PBE gives AuLi (P63/mmc) (remark: without LO-TO splitting) a highest optical phonon frequency at Γ of 333 1/cm.
When BiFeO3 (perovskite) is measured, the saturation moment per atom is 0.01 μB (in a saturating field, 5 K, weak ferromagnetism of canted antiferromagnet, epitaxial film, SQUID magnetometry). LDA predicts that R-phase bismuth ferrite (remark: not the ground state) has a net magnetic moment μ of 0.8 μB per atom.
As measured, FeB (Pnma) has an ordered moment of 1.1 μB (for Fe, 4 K, magnetisation). LDA gives beta-iron monoboride (Pnma, No. 62) (spins antiparallel between neighbouring (010) planes) a density of states within about 0.2 eV of the Fermi energy of 0.982 states/eV per atom and a largest on-site spin moment of 0.888 μB.
PBEsol gives Mo3WTaP5 (P3m1, No. 156) an average volume per atom of 14 Å^3/atom.